tetragonal TlF (P4/nmm): calculated and measured properties

### Volume
| source | value | notes |
|---|---|---|
| r²SCAN | 23.47 Å³/atom | calculated |
| rev-vdW-DF2 | 23.19 Å³/atom | calculated |
| HSE | 24.13 Å³/atom | calculated |
| measured | 21.91 Å³/atom | diffraction |